When SnCdBe₄S₆ (P2/m, no. 10) is calculated with HSE12s (remark: doubtful: it relaxed to a cell whose proportions differ from the given one's by over 8%), the computed E_g (direct) is 1.410 eV.
We ran HSE06+D3 on GeBr₄ (I4̄2m, no. 121) (at p = 4.5 GPa) and found that its computed E_g (direct) is 3.887 eV.
When CuSrSeF (P4/nmm, no. 129) is calculated with PBEsol, the computed E_g (direct) is 1.283 eV. In the lab, CuSrSeF (P4/nmm) shows a band gap of 2.8 eV (film, UV-vis-NIR optical transmission).
We ran r²SCAN on BaNb2O6 (Pmma) and found that its computed E_g (direct) is 2.942 eV. Measurements on BaNb2O6 (C2221) find a band gap of 3.77 eV (powder, diffuse reflectance).
When BiInAg₂I₆ (R3, no. 146) is calculated with PBEsol, the computed E_g (direct) is 1.389 eV.
When C₄H₁₀N₂O₄ (P2₁2₁2₁, no. 19) (at p = 2 GPa) is calculated with HSE06+D3(BJ), the computed E_g (direct) is 6.747 eV. In the lab, C4H10N2O4 (P212121) at ambient pressure shows an optical gap of 5.1 eV (single crystal, UV-vis absorbance and diffuse reflectance edge).
When C2H18ZnN2O12S2 (P-1) (at 1 GPa) is calculated with DD-RSH-CAM+SOC, the computed E_g (direct) is 10.57 eV.
We ran HSE06 on SnZnAgNaS₄ (I4̄, no. 82) (+2% (100) biaxial strain) and found that its computed E_g (direct) is 2.029 eV, its strain energy is 2.935 meV/atom and its direction-averaged in-plane stress σ_ip (positive for tension) is 0.874 GPa.
We ran HSE06 on ZnCd₂Mg₂Te₅ (Cm, no. 8) and found that its computed E_g (direct) is 2.336 eV.
When C₁₄H₁₄I₂N₂OZn (P1̄, no. 2) is calculated with optB88-vdW, the computed E_g (direct) is 1.886 eV.
We ran HSE06 on RhAuSe₂ (P6₃/mmc, no. 194) and found that its computed E_g (direct) is 1.561 eV.
When HfLiNaTeO₆ (R3, no. 146) is calculated with HSE06, the computed E_g (direct) is 5.114 eV and the median energy of optical excitations is 11.49 eV.
When Sc2S2Te (Immm) is calculated with HSE06, the computed E_g (direct) is 2.204 eV and the hole eff. mass (directional harmonic avg.) is 0.287 m₀.
We ran GFN1-xTB (tight binding) on 14H-SiC (P3m1) and found that its computed E_g (direct) is 2.874 eV. Measurements on SiC (cubic, F-43m) find a smallest direct gap of 6.0 eV (300 K).
When Ar (R3̄m, no. 166) (at p = 2 GPa) is calculated with DD-RSH-CAM, the computed E_g (direct) is 14.54 eV. Experimentally, Ar (fcc, Fm-3m) at ambient pressure has a band gap of 14.2 eV.
We ran SCAN0 on p-chloranil (C₆Cl₄O₂) (+4.5% (001) biaxial strain) and found that its computed E_g (direct) is 3.536 eV.